First-principles data

Ho3Sc4Se2 in I4/mmm / a learned potential, on a structure that the potential relaxed and DFT didn't / MLIP-relaxed volume (no DFT relaxation): 25.15 Å³/atom / MLIP formation energy (MLIP-relaxed structure, no DFT relaxation): -0.833 eV/atom / MLIP energy above competing phases (MLIP-relaxed structure, no DFT relaxation): 64 meV atom⁻¹
magnesium chloride fluoride in P4/nmm / a learned potential, on a structure that the potential relaxed and DFT didn't / MLIP-relaxed volume (no DFT relaxation): 14.91 Å³/atom / MLIP formation energy (MLIP-relaxed structure, no DFT relaxation): -2.873 eV/atom / MLIP energy above competing phases (MLIP-relaxed structure, no DFT relaxation): 183 meV atom⁻¹
Mg<sub>3</sub>Pt<sub>5</sub>Si in P-62m / a learned potential, on a structure that the potential relaxed and DFT didn't / MLIP-relaxed volume (no DFT relaxation): 15.21 Å³/atom / MLIP formation energy (MLIP-relaxed structure, no DFT relaxation): -0.706 eV/atom / MLIP energy above competing phases (MLIP-relaxed structure, no DFT relaxation): 72 meV atom⁻¹
LuScAl in P6<sub>3</sub>/mmc / a learned potential, on a structure that the potential relaxed and DFT didn't / MLIP-relaxed volume (no DFT relaxation): 22.59 Å³/atom / MLIP formation energy (MLIP-relaxed structure, no DFT relaxation): -0.343 eV/atom / MLIP energy above competing phases (MLIP-relaxed structure, no DFT relaxation): -1 meV atom⁻¹
AgCd<sub>15</sub>Zn<sub>16</sub>Te<sub>31</sub>F in Cm / a learned potential, on a structure that the potential relaxed and DFT didn't / MLIP-relaxed volume (no DFT relaxation): 30.78 Å³/atom / MLIP formation energy (MLIP-relaxed structure, no DFT relaxation): -0.560 eV/atom / MLIP energy above competing phases (MLIP-relaxed structure, no DFT relaxation): 36 meV atom⁻¹
Zr<sub>2</sub>CoB<sub>3</sub> in R-3 / a learned potential, on a structure that the potential relaxed and DFT didn't / MLIP-relaxed volume (no DFT relaxation): 11.40 Å³/atom / MLIP formation energy (MLIP-relaxed structure, no DFT relaxation): -0.694 eV/atom / MLIP energy above competing phases (MLIP-relaxed structure, no DFT relaxation): 191 meV atom⁻¹
Sc<sub>3</sub>W<sub>2</sub>Si<sub>4</sub> in P4<sub>1</sub>2<sub>1</sub>2 / a learned potential, on a structure that the potential relaxed and DFT didn't / MLIP-relaxed volume (no DFT relaxation): 16.07 Å³/atom / MLIP formation energy (MLIP-relaxed structure, no DFT relaxation): -0.640 eV/atom / MLIP energy above competing phases (MLIP-relaxed structure, no DFT relaxation): 11 meV atom⁻¹
Pd<sub>2</sub>Se in I4/mmm / a learned potential, on a structure that the potential relaxed and DFT didn't / MLIP-relaxed volume (no DFT relaxation): 19.12 Å³/atom / MLIP formation energy (MLIP-relaxed structure, no DFT relaxation): 0.046 eV/atom / MLIP energy above competing phases (MLIP-relaxed structure, no DFT relaxation): 343 meV atom⁻¹
AuScW<sub>2</sub>N<sub>4</sub> in R-3m / a learned potential, on a structure that the potential relaxed and DFT didn't / MLIP-relaxed volume (no DFT relaxation): 11.10 Å³/atom / MLIP formation energy (MLIP-relaxed structure, no DFT relaxation): -0.677 eV/atom / MLIP energy above competing phases (MLIP-relaxed structure, no DFT relaxation): 89 meV atom⁻¹
NaW<sub>6</sub>Te<sub>8</sub> in R-3 / a learned potential, on a structure that the potential relaxed and DFT didn't / MLIP-relaxed volume (no DFT relaxation): 24.54 Å³/atom / MLIP formation energy (MLIP-relaxed structure, no DFT relaxation): -0.145 eV/atom / MLIP energy above competing phases (MLIP-relaxed structure, no DFT relaxation): 75 meV atom⁻¹
Sc<sub>4</sub>Ge<sub>2</sub>N<sub>3</sub> in R-3m / a learned potential, on a structure that the potential relaxed and DFT didn't / MLIP-relaxed volume (no DFT relaxation): 13.87 Å³/atom / MLIP formation energy (MLIP-relaxed structure, no DFT relaxation): -1.514 eV/atom / MLIP energy above competing phases (MLIP-relaxed structure, no DFT relaxation): 91 meV atom⁻¹
PtSi in I4/mcm / a learned potential, on a structure that the potential relaxed and DFT didn't / MLIP-relaxed volume (no DFT relaxation): 19.51 Å³/atom / MLIP formation energy (MLIP-relaxed structure, no DFT relaxation): -0.295 eV/atom / MLIP energy above competing phases (MLIP-relaxed structure, no DFT relaxation): 353 meV atom⁻¹; vs experimental value: PtSi (Pnma): volume 14.79 Å³/atom (diffraction), formation enthalpy -120 kJ/mol, or -0.62 eV/atom (298.15 K)
Mg<sub>10</sub>Mn<sub>3</sub>O<sub>16</sub> in C2/m / a learned potential, on a structure that the potential relaxed and DFT didn't / MLIP-relaxed volume (no DFT relaxation): 9.90 Å³/atom / MLIP formation energy (MLIP-relaxed structure, no DFT relaxation): -2.748 eV/atom / MLIP energy above competing phases (MLIP-relaxed structure, no DFT relaxation): 18 meV atom⁻¹
Pt6Zn2InSi8 in P-6m2 / a learned potential, on a structure that the potential relaxed and DFT didn't / MLIP-relaxed volume (no DFT relaxation): 16.30 Å³/atom / MLIP formation energy (MLIP-relaxed structure, no DFT relaxation): -0.437 eV/atom / MLIP energy above competing phases (MLIP-relaxed structure, no DFT relaxation): 58 meV atom⁻¹
BaYGaTaN<sub>3</sub> in P2<sub>1</sub>/m / a learned potential, on a structure that the potential relaxed and DFT didn't / MLIP-relaxed volume (no DFT relaxation): 17.55 Å³/atom / MLIP formation energy (MLIP-relaxed structure, no DFT relaxation): -1.253 eV/atom / MLIP energy above competing phases (MLIP-relaxed structure, no DFT relaxation): 50 meV atom⁻¹
IrPdInSn in Cmcm / a learned potential, on a structure that the potential relaxed and DFT didn't / MLIP-relaxed volume (no DFT relaxation): 17.67 Å³/atom / MLIP formation energy (MLIP-relaxed structure, no DFT relaxation): -0.351 eV/atom / MLIP energy above competing phases (MLIP-relaxed structure, no DFT relaxation): 99 meV atom⁻¹